Calculated properties

* CuCo₅ [P6̄m2]: SevenNet-0 (machine-learned potential) arithmetic mean of the Voigt and Reuss shear moduli 50.76 GPa, E_Hill 140.6 GPa, second-order elastic constant C11 307.1 GPa, second-order elastic constant C12 193.8 GPa, second-order elastic constant C13 124.7 GPa, second-order elastic constant C33 329.0 GPa
* VTiHf₂N₄ [Cmmm]: SCAN (remark: doubtful) volume 10.6 Å³/atom
* Nb₃AsP₂ [Cm], Cm site ordering, fraction of unlike pairs = 25%: DFT (PBE) density of states within about 0.4 eV of the Fermi energy 0.313 states/eV per atom, ΔE relative to the Cm ordered structure (42% unlike pairs) -4.354 meV per atom
* Janus SnSSe [P3m1]: GW (G0W0 from PBE) computed lowest direct bandgap 1.932 eV
* fluorite-type magnesium fluoride, uniaxial strain ∥ [110]: -3%: PBE0@PBE computed lowest direct bandgap 9.720 eV [expt.: unstrained MgF2 (P42/mnm): band gap = 12.4 eV (reflectance)]
* AlInAg₂Se₄ [Ama2]: MACE-MPA-0 (machine-learned potential) bulk modulus B 44 GPa
* ScY [P6̄m2], +2.4% biaxial (0001) strain at constant perpendicular cell length: DFT (PBEsol) lowest Γ-point phonon frequency excluding acoustic modes (imaginary reported as negative) 115.5 cm-1
* Al₃In₂Sc₃N₈ [Cm], biaxially strained by +0.75% in the (010) plane: PET-OMat-S (machine-learned potential) volume 10.9 Å³/atom
* BaNCSCl [P21/m]: DFT (PBE) (remark: without LO-TO splitting) maximum zone-center phonon frequency (no LO-TO splitting) 2077 cm-1
* lanthanum scandate [P3m1], lattice parameters set to LaLuO₃ values: DFT (PBE) computed lowest direct bandgap 3.533 eV [expt.: unstrained LaScO3 (Pnma): band gap = 6.0 eV (onset of optical conductivity)]
* Ni₆NbTa [Pmm2], biaxially strained by +1.5% in the (100) plane: DFT (PBE) volume 12.6 Å³/atom
* Sb₂SeTe₂, 2D sheet, biaxial in-plane strain ε = -0.5%: PET-OMat-S (machine-learned potential) lowest Γ-point phonon frequency excluding acoustic modes (imaginary reported as negative) 47.04 cm-1